Computed values

| crystal | symmetry | system | theory | remark | result | experimental value |
|---|---|---|---|---|---|---|
| MnGa₂Al₆ | P6̄2c | - | PET-OMat-S (machine-learned potential) | doubtful: it relaxed to a cell whose proportions differ from the given one's by over 8% | cell volume per atom 15.7 Å^3/atom | - |
| hexagonal FeGe | P6/mmm | +2.4% uniaxial strain along [11-20] | MACE-MPA-0 (machine-learned potential) | - | elastic strain energy 5.164 meV/atom; uniaxial stress σ (positive in tension) 4.736 GPa | - |
| CsVCl6 | F-43m | - | optPBE-vdW | - | cell volume per atom 32.0 Å^3/atom | - |
| CoNi₃Cu₂ | P3m1 | - | EAM (force field) | - | B_0 151 GPa | - |
| Hf₂FeNi₉ | P4/mmm | - | DFT (r2SCAN) | - | magnetic moment per atom 0.45 Bohr magnetons per atom | - |
| In3GaP4 | Amm2 | - | DFT (r2SCAN) | without LO-TO splitting | highest optical phonon frequency at Γ 345 cm-1 | - |
| Sr₃NiO₄ | R3̄c | fixed Ba₃NiO₄ cell | GAM | - | calculated E_gap 0.66 eV | - |
| Y₂NiPdAs₂ | Pmc2₁ | +1.6% strain along the [010] axis, no transverse cell relaxation | DFT (r2SCAN) | - | N(E) within ~0.4 eV of E_F 0.356 states/eV per atom; elastic strain energy 2.840 meV/atom; uniaxial stress σ (positive in tension) 3.060 GPa | - |
| Rh₃Cd₂In | P4/mmm | - | hybrid DFT (HSE06) | - | cell volume per atom 16.3 Å^3/atom | - |
| Y₂ZnMnO₆ | C2/m | antiferromagnetic order between adjacent (010) planes | DFT-PBEsol | - | magnetic moment per atom 0.00 Bohr magnetons per atom | - |
| Y₆N₅F | C2/m | +2% equibiaxial strain in (001) | DFT (r2SCAN) | - | unit-cell edge length a 6.127 Å; unit-cell edge length b 10.61 Å; c 5.955 Å; density 5.694 g cm⁻³; average nearest-neighbor distance ⟨d_NN⟩ 2.384 Å; smallest first-neighbour distance of nitrogen 2.330 Å | - |
| CrAg3Te4 | Ima2 | - | DFT (r2SCAN) | - | formation energy from the elements -0.06 eV atom⁻¹ | - |
| VTa3B4 | Pmm2 | - | DFT (r2SCAN) | - | N(E) within ~0.2 eV of E_F 0.228 states/eV per atom | - |
| Mn₄Rh₄Ir₃PtSi₄ | P4̄3m | - | HISS | - | magnetic moment per atom 1.32 Bohr magnetons per atom | - |
| TiZrCN | P4mm | - | PET-OMat-S (machine-learned potential) | without LO-TO splitting | highest optical phonon frequency at Γ 679 cm-1 | - |
| Li2Pb2Se3 | C2/m | - | DFT (r2SCAN) | - | B_0 23 GPa | - |
| Ti₄CrMoPt₂ | P4/mmm | fixed Ti₄CrMoCo₂ cell | PET-OMat-S (machine-learned potential) | - | single-crystal elastic constant C44 77.05 GPa; Poisson's ratio (Hill) 0.368; longitudinal wave speed c_L in a polycrystal 5.704 km s⁻¹; transverse sound velocity v_t of the polycrystalline aggregate 2.606 km s⁻¹; elastic Debye temperature θ_D 362.1 K | - |
| D1a WNi₄ | - | - | DFT-PBEsol | - | N(E) within ~0.2 eV of E_F 0.927 states/eV per atom; Hill-averaged shear modulus G_H 109.3 GPa; polycrystalline Young's modulus (Hill) 288.4 GPa; single-crystal elastic constant C11 376.1 GPa; single-crystal elastic constant C12 195.3 GPa; single-crystal elastic constant C13 223.5 GPa | WNi4 (alloy, Fm-3m): Young's modulus = 253 GPa (film, nanoindentation) |
| NbPd₂ | Immm | uniaxial [100] strain of +1% | MGGAC | - | N(E) within ~0.2 eV of E_F 0.593 states/eV per atom; mean magnitude of the group velocity on the Fermi surface 5.509 10⁵ m/s | - |
| Ba5Sb2OSe | P4/mmm | - | hybrid DFT (HSE06) | - | calculated direct gap E_g,dir 1.166 eV; median of the optical transition energies 4.362 eV | - |
| Pb5CdSe3Te3 | P3m1 | -1.5% biaxial strain in the (11-20) plane | hybrid DFT (HSE06) | - | cell volume per atom 30.3 Å^3/atom | - |
| Au₈Ag | I4/mmm | - | EAM (force field) | - | single-crystal elastic constant C44 44.56 GPa; Poisson's ratio (Hill) 0.413; longitudinal wave speed c_L in a polycrystal 3.296 km s⁻¹; transverse sound velocity v_t of the polycrystalline aggregate 1.266 km s⁻¹; elastic Debye temperature θ_D 166.5 K | - |
| MgPt₄PdSb | P4/mmm | +0.75% equibiaxial strain in (001) | v2-sregTM | - | N(E) within ~0.2 eV of E_F 0.379 states/eV per atom | - |
| SrPdSb | P6₃/mmc | - | SevenNet-0 (machine-learned potential) | - | Hill-averaged shear modulus G_H 18.51 GPa; polycrystalline Young's modulus (Hill) 49.89 GPa; single-crystal elastic constant C11 105.3 GPa; single-crystal elastic constant C12 67.83 GPa; single-crystal elastic constant C13 31.22 GPa; single-crystal elastic constant C33 59.60 GPa | - |
| TiNi₄S₄ | I4̄2m | - | DFT-PBEsol | - | B_0 125 GPa | - |
| disilver carbonate (Ag₂CO₃) | P2₁/m | uniaxial [100] strain of +1.5% | DFT (r2SCAN) | - | unit-cell edge length a 3.220 Å; unit-cell edge length b 9.656 Å; c 4.875 Å; density 6.053 g cm⁻³; average nearest-neighbor distance ⟨d_NN⟩ 1.599 Å; smallest first-neighbour distance of carbon 1.288 Å | Ag2CO3 (P21/m): a = 4.852, b = 9.553, c = 3.255 Å (diffraction structure refinement, on the paper's own axes); unstrained Ag2CO3 (P21/m): density = 6.077 g/cm³ (given as specific gravity) |
| B₆P₅Sb | Cm | - | DFT (LDA) | doubtful: it includes the strain energy of another functional's geometry | formation energy from the elements -0.24 eV atom⁻¹ | - |
| TiCu2Al | P63/mmc | -1.5% biaxial strain in the (0001) plane | DFT (r2SCAN) | - | N(E) within ~0.2 eV of E_F 0.422 states/eV per atom; elastic strain energy 6.964 meV/atom; average in-plane stress (tensile positive) -4.977 GPa | - |
| V₅Mo₄ | P3̄m1 | - | HISS | - | N(E) within ~0.2 eV of E_F 0.742 states/eV per atom | - |
| Sc₃GaAl₄N₈ | Cm | +1% equibiaxial strain in (010) | DFT (r2SCAN) | - | conduction-band effective mass 0.35 m₀ | - |
| ZnAl4P4S | R3m | - | SevenNet-0 (machine-learned potential) | without LO-TO splitting | highest optical phonon frequency at Γ 422 cm-1 | - |
| Mg₄PdCu₃ | P4/mmm | - | LAK | doubtful: it includes the strain energy of another functional's geometry | formation energy from the elements -0.21 eV atom⁻¹ | - |